[PBE+D3(BJ)] InTaS2Se2 (Pm, #6), (100) plane strained biaxially by +0.5% (remark: without LO-TO splitting): top optical phonon = 327 cm⁻¹
[GW (G0W0@PBEsol)] MgZnO2 (P4/mmm, #123): calculated smallest direct gap = 4.640 eV [measured: MgZnO2 (alloy, P63mc): band gap = 4.5 eV (film)]
[PBE] AuO2Cl (Cmcm), at 1.5 GPa: density of states within about 0.2 eV of the Fermi level = 0.553 states/eV per atom
[LAK] CoFe2O4 (Fd-3m, #227) (remark: doubtful: the cell isn't fully relaxed): volume = 11.0 Å³ per atom
[LDA] WMoSSe3 (P3m1), +1% uniaxial strain along [11-20]: hole mass (harmonic mean over directions) = 0.796 m_e
[vdW-DF-C09] W2SSe2Te (P3m1): energy of formation = -0.48 eV per atom
[rSCAN] LiIrF6 (R-3, #148): density of states within about 0.2 eV of the Fermi level = 0.657 states/eV per atom, spin polarisation near the Fermi level = -100 %, largest spin moment on one atom = 1.306 μB
[PBEsol] TlBiSe2 (R-3m, #166), ε_biax = +2.4% in the (0001) plane, all other strains zero: mean distance to the nearest neighbour = 3.052 Å, shortest distance from Tl to its first shell of neighbours = 3.258 Å, longest distance from Tl to its first shell of neighbours = 3.258 Å
[PET-MAD-S 1.6 (machine-learned potential)] anti-CdCl2-type Cs2O (R-3m, #166) (remark: doubtful: it relaxed to a cell whose proportions differ from the given one's by over 8%): volume = 32.8 Å³ per atom [measured: volume = 33.10 Å³/atom (diffraction)]
[r2SCAN] ZrPtGe (F-43m, #216) (remark: without LO-TO splitting): top optical phonon = 212 cm⁻¹
[SevenNet-l3i5 (machine-learned potential)] HfSiO4 (R-3m, #166): energy of formation = -3.06 eV per atom [measured: HfSiO4 (I41/amd): formation enthalpy = -2050 kJ/mol (powder, 298 K, drop solution calorimetry)]
[PET-OMat-S (machine-learned potential)] Fe2CoMnB4 (Pm, #6) (remark: without LO-TO splitting): top optical phonon = 745 cm⁻¹